Calculated properties

Compound	Symmetry	System	Method	Remark	Calculated direct gap Eg,dir [eV]	expt.
monoclinic AlGaAs2 (aluminum gallium arsenide)	Cm, no. 8	(0 1 0) surface, 6.0 Å thick film	HSE06@PBE	-	1.589	-
trigonal WSSe	P-3m1, no. 164	-	GGA-PBE	-	1.753	WSSe (alloy, P63/mmc): optical gap 1.77 eV (1 layer, micro-photoluminescence peak)
rhombohedral In2PBi	R3m, no. 160	(11-20) surface, 8.8 Å thick film	GGA-PBE	-	0.610	-
InGaAs2 (indium gallium arsenide)	-	thin (100)-oriented layer, approximately 12 Å in thickness, {11-20}-oriented in the parent hexagonal frame, phosphorus in place of the outermost arsenic	GGA-PBEsol	-	0.917	-
Ga5AlP6	Cm	-	HSE06@PBE	-	2.590	-
BN	P-6m2	-	HSE06@PBE	-	5.805	BN (hexagonal (layered), P63/mmc): smallest direct gap 6.42 eV (film, 300 K, photocurrent excitation spectroscopy)
SnPtS4	C2/m	sheet, 1 layer	HSE06@PBE	-	2.714	-
B3NP2	Imm2	-	HSE	-	1.996	-
alpha-SnS	Pnma	-	HSE06@PBE	doubtful: the k-points may have missed a band edge, or a crossing of bands	1.532	smallest direct gap 1.39 eV (alpha-SnS, orthorhombic Pnma, single crystal, 27 K, spectroscopic ellipsometry)
rock salt MgSe	-	(0 0 1) surface, 10.9 Å thick film	HSE06@PBE	-	3.271	bulk MgSe (zincblende, F-43m): band gap 4.0 eV
orthorhombic WSeTe	Pnnm, no. 58	2D form, 1 ML	HSE06@PBE	-	1.939	-
MgCd2Cl6	P-31m	sheet, 2 layers	PBE+D3(BJ)	-	3.997	-
BeZnSTe	Cm	(010) surface, 9.7 Å film	HSE06@PBE	-	2.931	-
tetragonal SnS2 (tin sulfide)	I-42d, no. 122	(1 1 0) surface, 11.7 Å thick film	GGA-PBEsol	-	1.459	bulk SnS2 (P-3m1): smallest direct gap 2.88 eV (optical measurement)
orthorhombic MgZr2O5 (magnesium zirconium oxide)	Cmcm, no. 63	(0 0 1) surface, 15.6 Å thick film	HSE06@PBE	-	5.473	-
brannerite-type ThTi2O6	-	-	GGA-PBEsol	-	3.270	-
SrH2	-	(001) film, about 14 Å thick, with Br for the outermost H	GGA-PBEsol	-	3.360	-
monoclinic In2GaSe2S	Cm, no. 8	-	PBE+D3	-	0.409	-
zircon-type ZrSiO4	-	-	HSE06@PBE	-	7.222	-
tetragonal AgInS2	-	(1 1 0) surface, 8.2 Å thick film	GGA-PBEsol	-	1.205	bulk AgInS2 (I-42d): band gap 1.87 eV (300 K)
monoclinic CdHg2Zn2Te5 (cadmium mercury zinc telluride)	Cm, no. 8	(0 1 0) surface, 4.4 Å thick film	HSE06@PBE	-	2.553	-
tetragonal SnSiGe2	I-42d, no. 122	(1 1 0) surface, 8.3 Å thick hydrogen-passivated film	GGA-PBEsol	-	1.103	-
monoclinic Al6P3Sb2As	C2, no. 5	(1 0 0) surface, 6.1 Å thick film	GGA-PBE	-	0.557	-
orthorhombic InGa2P2As	Imm2, no. 44	-	PW91	-	0.403	-